Simulation summary

Compound  Space group  Case  Theory  Remark  Result  experiment
wurtzite BP  P63mc  -  HSE06  -  formation enthalpy -0.48 eV/atom  BP (cubic, F-43m): formation enthalpy = -29 kcal/mol (295 K, from violet phosphorus)
Bi14Mo5O36  C2  -  HSE06  -  average volume per atom 15.3 A^3/atom  -
Ti4SnO10  P-1  -  HSE06  -  average volume per atom 10.7 A^3/atom  -
MgCoGaO4  Imma  -  r²SCAN  -  formation enthalpy -2.09 eV/atom  -
Ni4As3P2(10-13) surface  P-6m2  spin polarization neglected  r²SCAN  -  γ_surf 0.91 J/m²  -
alpha-LiGaO2  -  -  r²SCAN  -  electronic dielectric permittivity εel (r2SCAN meta-GGA) 3.46  LiGaO2 (Pna21): electronic permittivity = 3.017 (along c, ellipsometry)
orthorhombic Ca2Sn  -  -  r2SCANh  -  average volume per atom 31.9 A^3/atom  -
Y3Pd3Ga8(001) surface  Immm  -  r²SCAN  -  ΔE_ads of undissociated H2 at the r²SCAN level -0.19 eV  -
Ce4NiSb4  P63/mmc  -  r²SCAN  -  average volume per atom 30.2 A^3/atom  -
TiP-type HfAs  P63/mmc  -  r²SCAN  -  density ρ 10.65 g/cm3; cohesive energy per atom 5.77 eV/atom; electronic DOS g(EF) 0.29 per eV per atom  -
Sc3O4F  Pnma  -  r²SCAN  -  modulus of rigidity 59 GPa; Young's modulus 157 GPa  -
La6Pd16Al7  Fm-3m  -  r²SCAN  -  modulus of rigidity 31 GPa; Young's modulus 85 GPa  -
CsSnTe2  C2/m  -  r2SCAN+rVV10  -  average volume per atom 42.8 A^3/atom  -
Ta4C5(130) surface  I4/m  -  r²SCAN  -  γ_surf 1.51 J/m²  -
Ho2OCl3  C2/m  -  HSE06  4f levels left out  calculated bandgap energy 1.82 eV  -
LiCu4Mg9BeGa5Te20  I-4  -  r2SCAN+rVV10  -  modulus of rigidity 18 GPa; Young's modulus 48 GPa  -
Ga2Al4O9  P-3c1  -  r²SCAN  -  formation enthalpy -2.89 eV/atom  -
magnetoplumbite-type CaAl12O19  -  -  HSE06  -  calculated bandgap energy 6.39 eV  -
SrNb2Se4(101) surface  P21/m  -  r2SCAN+rVV10  -  E_vac − EF 4.36 eV  -
Ca3GeSe3S  R3m  -  G0W0@r2SCAN (with r2SCAN's spin-orbit coupling added)  -  calculated smallest direct gap from G0W0 with spin-orbit coupling 2.70 eV; calculated G₀W₀+SOC gap difference Eg(direct) − Eg(fundamental) 0.11 eV  -
Cs2Mo3Re3Sb3Se3  P-6  -  r2SCAN+rVV10, with faces that a learned potential relaxed and DFT didn't  -  energy of formation of a 5 nm nanocrystal based on surface slabs optimised with an ML potential instead of DFT -0.292 eV/atom  -
Zr3InC2 MAX phase  -  -  r²SCAN  -  weighted surface energy γ̄ (Wulff shape) 1.92 J/m²; area fraction of the dominant facet family in the Wulff shape 38 %; equilibrium crystal shape (ECS) flatness 1.01; elongation of the Wulff shape 1; ECS sphericity 0.91; formation energy ΔEf for a 5 nm crystallite -0.654 eV/atom  -
Na10YSb9Te20  C2/c  -  r²SCAN  -  magnetic moment 0.00 μB per atom  -
Mg3Ga3N5  P2/m  -  HSE06  -  calculated fundamental gap including spin–orbit effects 2.36 eV; energy above the convex hull of competing phases 38 meV/atom  -